First-principles data

HSE06 hybrid DFT gives Fe1 Mn10 Os1 (P1) (remark: doubtful: the cells may differ in a second way, such as a distortion that only some of them made, so their differences needn't come from the stated change) an excess enthalpy over a mechanical mixture of Cm Mn5Fe and Cm Mn5Os of 19.52 meV atom⁻¹.
r2SCAN+SOC predicts that a neutral He interstitial defect (He_i) in La2 Mg1 Pd2 (P4/mbm) (simulation box of 30 atoms) has a DOS within ~0.4 eV of EF of 0.638 states/eV per atom.
HSE06 hybrid DFT predicts that neutral interstitial Ge (Ge_i) in Ge1 In1 Na1 (F-43m) (24-atom supercell, referenced to the pure elements) (remark: doubtful: it includes the strain energy of another functional's geometry) has a ΔEf of 2.32 eV.
Experiment gives Au2 Zr1 (I4/mmm) a = 3.544, c = 8.732 Å (MoSi2 type). r2SCAN meta-GGA predicts that Au2 Zr1 (I4/mmm) has a cell parameter a of 3.576 Å, a c-axis length of 8.794 Å, a calculated density of 14.33 g/cm^3, a ⟨dNN⟩ of 2.911 Å and a separation of the closest pair of atoms of 2.908 Å.
BEEF-vdW predicts that a neutral Li interstitial defect (Li_i) in Ga5 In1 P6 (Pm) (24-atom supercell, referenced to the pure elements) (remark: doubtful: it includes the strain energy of another functional's geometry) has a ΔEf of 0.82 eV.
HSEsol predicts that a (0001)-oriented slab of Co2 Y3 (around 12 angstroms thick, outermost yttrium swapped out for lanthanum) has a work function of 2.17 eV.
r2SCAN meta-GGA gives Cu3 Fe2 Ge6 Mn1 (C2/m) a Mn–neighbour distance averaged over the 10 closest atoms of 2.519 Å and a Cu–neighbour distance averaged over the 10 closest atoms of 2.540 Å.
r2SCAN meta-GGA gives CuAuO2 (P63/mmc) a cell parameter a of 2.985 Å, a c-axis length of 12.14 Å, a calculated density of 10.37 g/cm^3, a ⟨dNN⟩ of 2.005 Å and a separation of the closest pair of atoms of 2.000 Å.
r2SCAN+D3(BJ)-ATM gives a neutral O interstitial defect (O_i) in In2 N1 Ti2 (R-3m) (simulation box of 35 atoms) a DOS within ~0.4 eV of EF of 0.486 states/eV per atom.
r2SCAN meta-GGA gives a Sn substitutional on Bi (Sn_Bi) in Bi1 O4 Ta1 (Pnc2) (sublattice concentration 1/4) a net magnetic moment of the simulation cell (spin only) of 1 μB and a maximum site-projected spin moment of 0.209 μB.
As measured, NdN (Fm-3m) has an ordered moment of 2.69 μB (for Nd, powder neutron diffraction). LDA+U predicts that NaCl-type NdN has a DOS within ~0.2 eV of EF of 0.070 states/eV per atom, a spin polarization P close to the Fermi level of 20.19 % and a maximum site-projected spin moment of 2.862 μB.
HSE06 hybrid DFT predicts that the In1 Sb1 Te2 (11-20) surface (R3m) (10.7 Å thick) has a calculated band gap of 0.29 eV.
r2SCAN meta-GGA predicts that a Fe substitutional on Ru (Fe_Ru) (next to 1 Co, 4 Ru, 8 Si and 1 W) in Co1 Ru3 Si5 W1 (P4mm) (sublattice concentration 1/12) has a cell parameter a of 2.901 Å, a c-axis length of 14.50 Å, an average distance from the dopant site to its 14 nearest neighbors of 2.648 Å and a relative variation of the volume per atom of -0.776 %.
DFT-LDA gives the (100) surface of Rh2InP (Pmmn) (5.3 Å film) a DOS within ~0.2 eV of EF of 0.613 states/eV per atom.
GGA-PBEsol predicts that a neutral C interstitial in W2Cr2CN3 (P-6m2) (32-atom cell, from the pure elements) has a ΔEf of 3.42 eV.
GGA-PBEsol gives a Sc substitutional on Ti (Sc_Ti) in Al3 Ni2 Ru2 Ti1 (Cm) (sublattice concentration 1/4) (remark: doubtful: it relaxed to a cell whose proportions differ from the given one's by over 8%) a DOS within ~0.4 eV of EF of 0.428 states/eV per atom.
r2SCAN meta-GGA gives a Na substitutional on Ca (Na_Ca) in Ca1 In3 (P6_3/mmc) (sublattice concentration 1/6) a cell parameter a of 6.718 Å, a c-axis length of 5.277 Å, an average distance from the dopant site to its 12 nearest neighbors of 3.302 Å and a relative variation of the volume per atom of -0.499 %.
HSE06 hybrid DFT predicts that the neutral Au vacancy (V_Au) in Au1 Mg3 Pt2 (P4/mmm) (simulation box of 54 atoms) (remark: doubtful) has a DOS within ~0.4 eV of EF of 0.209 states/eV per atom.
r2SCAN meta-GGA predicts that the In4 Mg5 Pd4 (101) surface (I4/m) (9.9 Å thick) has a work function of 3.73 eV.
PBEsol+DMFT predicts that neutral antisite Mn on the P sublattice (Mn_P) (site 1 of 3) in Ir3 La2 Mn1 P4 (P-4m2) (simulation box of 30 atoms) has a largest screened d-shell local moment in the paramagnetic phase of 2.930 μB and a max. instantaneous d moment of 3.229 μB.
B3PW91 gives Ge substituting for As in Sr3As2 (P-3m1) (1 in 12) (remark: doubtful) a calculated maximum gap around the Fermi energy of 0.730 eV and a calculated E_gap (HOMO-LUMO) of 0.730 eV.
r2SCAN+D3(BJ) gives Te4 V1 (P4/nbm) a cell parameter a of 6.271 Å, a c-axis length of 7.158 Å, a calculated density of 6.624 g/cm^3, a ⟨dNN⟩ of 2.857 Å and an average interlayer distance d of 7.157 Å.
GGA-PBEsol predicts that Co2 Ni1 Si2 Ti1 (P2_1/m) has an atomic volume of 11.6 Å3/atom.
HISS predicts that the Pd2 S2 Y7 (010) surface (Imm2) (7.4 Å thick) has a calculated band gap of 0.00 eV.